| formula | symmetry | system | lab value | method | remark | result |
|---|---|---|---|---|---|---|
| HHgCl3 | P-1 | at 3 GPa | - | r2SCAN+D3(BJ) | without LO-TO splitting | top optical phonon 2499 cm-1 |
| COTi₂ | P3̄m1, #164 | - | - | hybrid DFT (HSE06) | - | calculated band gap 0.00 eV |
| BiGe₂S₅Sb | Cm, #8 | - | - | DFT (PBEsol) | - | lowest optical phonon at the zone centre (negative if imaginary) -60.18 cm⁻¹ |
| magnesium zinc oxide Mg₃Zn₂O₅ | R3̄m, #166 | -0.8% biaxial strain in the (0001) plane | - | DFT (LDA) | - | calculated smallest direct gap 3.018 eV |
| TiP (titanium(III) phosphide) | Fm3̄m, #225 | - | - | rSCAN | - | density of states within about 0.2 eV of the Fermi level 0.636 states/eV per atom; mean Fermi velocity 5.368 10⁵ m/s |
| lithium barium telluride Li₂BaTe₂ | P3̄m1, #164 | - | - | PBE0 | - | calculated band gap 3.40 eV |
| B₄InSb₅ | Imm2, #44 | - | - | SevenNet-0 (machine-learned potential) | without LO-TO splitting | top optical phonon 512 cm-1 |
| Sr₂CuO₃ (distrontium copper trioxide) | Immm, #71 | +2.4% biaxial strain in the (001) plane, other dimensions held | - | LAK | - | density of states within about 0.2 eV of the Fermi level 0.116 states/eV per atom |
| Co-Ni-Cu-In compound Co₃NiCu₂In₂ | Fmmm, #69 | - | - | DFT (r2SCAN) | - | net moment 0.60 μB/atom |
| Cr-Mn compound Cr₂Mn | Cmcm, #63 | -1.6% biaxial strain in the (010) plane | - | hybrid DFT (HSE06) | - | volume 10.7 Å³/atom |
| chalcopyrite CdGeP2 | I-42d | - | - | DFT (PBEsol) | - | bulk modulus 73 GPa |
| gold aluminum sulfide AuAlS₂ | I4/mcm, #140 | - | - | DFT (PBEsol) | - | lowest optical phonon at the zone centre (negative if imaginary) -224.5 cm⁻¹ |
| CSi3 | Pmn21 | - | - | DFT (PBEsol) | - | volume 14.3 Å³/atom |
| Cu3Pt | Pm-3m | - | - | HSE12s | - | density of states within about 0.2 eV of the Fermi level 0.227 states/eV per atom; mean Fermi velocity 10.54 10⁵ m/s |
| LaCeIr2Ga6 | Amm2 | +1% biaxial strain in the (001) plane | - | MACE-MPA-0 (machine-learned potential) | - | lowest optical phonon at the zone centre (negative if imaginary) 44.55 cm⁻¹ |
| Ti-Cu-Al compound TiCuAl₄ | P4/mmm, #123 | - | - | EAM (force field) | doubtful: it relaxed to a cell whose proportions differ from the given one's by over 8% | volume 19.0 Å³/atom |
| MnGa₂Se₄ (manganese selenogallate) | I4̄, #82 | - | - | DFT (r2SCAN) | - | net moment 0.71 μB/atom |
| Ge₂S₂SeSn | P3m1, #156 | - | - | hybrid DFT (HSE06) | doubtful: it relaxed to a cell whose proportions differ from the given one's by over 8% | volume 23.5 Å³/atom |
| akimotoite (MgSiO3) | R-3 | - | volume 8.75 Å³/atom (diffraction) | DFT (r2SCAN) | - | volume 8.8 Å³/atom |
| potassium barium antimonide KBaSb | F4̄3m, #216 | - | - | r2SCAN+D4 | - | volume 46.3 Å³/atom |
| Br₅Ca₂CdI | Cm, #8 | +1.2% uniaxial strain along [010] | - | HSE06+D3(BJ) | without LO-TO splitting | top optical phonon 239 cm-1 |
| Al₄GaPSb₄ | R3m, #160 | +1% biaxial strain in the (0001) plane | - | hybrid DFT (HSE06) | - | calculated smallest direct gap 0.752 eV |
| stannite Cu2CdGeSe4 | I-42m | - | band gap 1.14 eV (powder, external quantum efficiency edge) | hybrid DFT (HSE06) | - | calculated band gap 0.87 eV |
| F₈OW₂ | C2/m, #12 | - | - | r2SCAN+rVV10 | - | lattice constant b 8.686 Å; lattice constant c 6.521 Å; density 5.341 g/cm³; mean distance to the nearest neighbour 1.881 Å; β of the conventional cell 90.87 °; shortest distance from F to its first shell of neighbours 1.833 Å |